At the PBE+D3(BJ) level, cubic perovskite RbZnF3 in Pm-3m (remark: without LO-TO splitting) shows a highest-frequency Γ mode without LO–TO splitting of 364 cm^-1. According to DFT-PBE, pyrite-type PdSb2 has a lattice parameter a of 6.562 angstrom, a density of 8.224 g/cm^3 and a mean NN distance of 2.717 angstrom. Experimentally, it has a = 6.459 Å (pyrite) and a density of 8.625 g/cm³ (pyrite, 298 K). According to DFT (LDA), the tantalum vanadium sulfide Ta3VS10 in Pm, No. 6 has a computed E_gap of 0.46 eV. At the MACE-MPA-0 (machine-learned potential) level, tetragonal perovskite SrRuO3 in I4/mcm, No. 140 (-2% biaxial strain in the (001) plane) shows a V/N of 12.4 Å^3/atom. As measured, unstrained SrRuO3 (Pnma) has a volume of 12.08 Å³/atom (diffraction).